Computed values

Formula; Symmetry; Case; expt.; Functional; Theoretical E_gap [eV]
CSi3; R3m, #160; -; -; DFT (LDA); 0.00
cubic PMW; -; constrained to the Ba2MgWO6 lattice; -; DFT-PBEsol; 2.51
TiP-type ZrAs; P63/mmc; +2% biaxial strain in the (0001) plane; unstrained ZrAs (P63/mmc): band gap 0 eV (metallic, no gap); DFT (LDA); 0.00
AlPtTi2; P3m1, #156; -; -; DFT-PBE; 0.00
wurtzite aluminium antimonide; P63mc, #186; -; AlSb (zincblende, F-43m): band gap 1.58 eV (300 K); r²SCANh; 1.85
Hf2N2S; P-3m1, #164; under 3 GPa; -; HSE06@PBE; 1.86
rock-salt titanium(IV) carbide; Fm-3m, #225; -; -; TPSS; 0.00
Nb2TaN3; P-62m, #189; -; -; DFT-r2SCAN; 0.00
body-centered cubic columbium; -; under 1.5 GPa; Nb (Im-3m) at ambient pressure: band gap 0 eV (a metal, no gap); DFT-PBEsol; 0.00
epsilon-titanium(II) hydride; I4/mmm, #139; -; TiH2 (Fm-3m): band gap 0 eV (metallic, no gap); RPBE; 0.00
CsCl-type CsI; Pm-3m; -; band gap 6.2 eV; HSE06@PBE; 4.92
GaAlN2; Pmc21; -; -; DFT-PBE; 3.14
KAs4O6I; P6/mmm, #191; -; -; DFT-PBEsol; 2.42
Ruddlesden-Popper Sr2TiO4; I4/mmm; -; band gap 3.52 eV (powder, 295 K, diffuse reflectance); DFT-PBEsol; 2.00
zinc-blende boron monophosphide; -; (111) biaxial strain, ε = -4.5%; unstrained BP (F-43m): band gap 2.0 eV (300 K); GW (G0W0@PBEsol); 1.27
HfTi2ZrN4; P4mm, #99; constrained to the ZrTi2NbN4 lattice; -; DFT-r2SCAN; 0.00
AlSrSiH; P3m1, #156; -; optical gap 0.63 eV (at an unstated temperature, by optical absorption); DFT-PBEsol; 0.42
Li4Cl3F; Pm-3m; -; -; DFT (LDA); 5.51
WVTa2C2; P3m1, #156; -; -; DFT-PBEsol; 0.00
HfVMoC2; R3m; -; -; DFT-PBEsol; 0.00
Li2NaAs; Fm-3m, #225; -; -; DFT-r2SCAN; 1.65
LiMgAs; F-43m; at 10 GPa; -; DFT (LDA); 2.00
antifluorite diberyllium carbide; -; uniaxial strain ∥ [111]: +1.6%; -; GW (G0W0@PBE); 1.91
ZnO; F-43m; -1% uniaxial strain along [001]; unstrained ZnO (zinc blende, F-43m): band gap 3.27 eV; GW (G0W0@PBE); 1.79
MgGeN2 (magnesium germanium nitride); R-3m, #166; uniaxial strain ∥ [0001]: +1.6%; MgGeN2 (Pna21): band gap 4.28 eV (film, optical transmittance); HSE06@PBE; 3.49
periclase (magnesium monoxide); -; (110) biaxial strain, ε = -1%; unstrained MgO (rock salt, Fm-3m): band gap 7.7 eV; PBE0@PBE; 7.31
BN (boron nitride); F-43m, #216; (001) biaxial strain, ε = +1%; unstrained BN (zinc blende, F-43m): band gap 6.1 eV (indirect); HSE06@PBE; 5.59
antifluorite disodium selenide; -; (111) biaxial strain, ε = +1%; -; PBE0@PBE; 3.58
zinc-blende ZnS; F-43m; +1.2% biaxial strain in the (001) plane; unstrained ZnS (zincblende, F-43m): band gap 3.7 eV (300 K); DFT (LDA); 1.95
ZrSiC2; P3m1, #156; -4.5% biaxial strain parallel to (0001), zero out-of-plane strain; -; DFT-r2SCAN; 0.49
scheelite-type potassium tetraoxotechnetate(VII); -; -; -; LAK; 3.74
3R-RhCuO2; -; -; band gap 1.9 eV (3-layer polytype, powder, absorption edge in diffuse reflectance); DFT-PBE; 0.71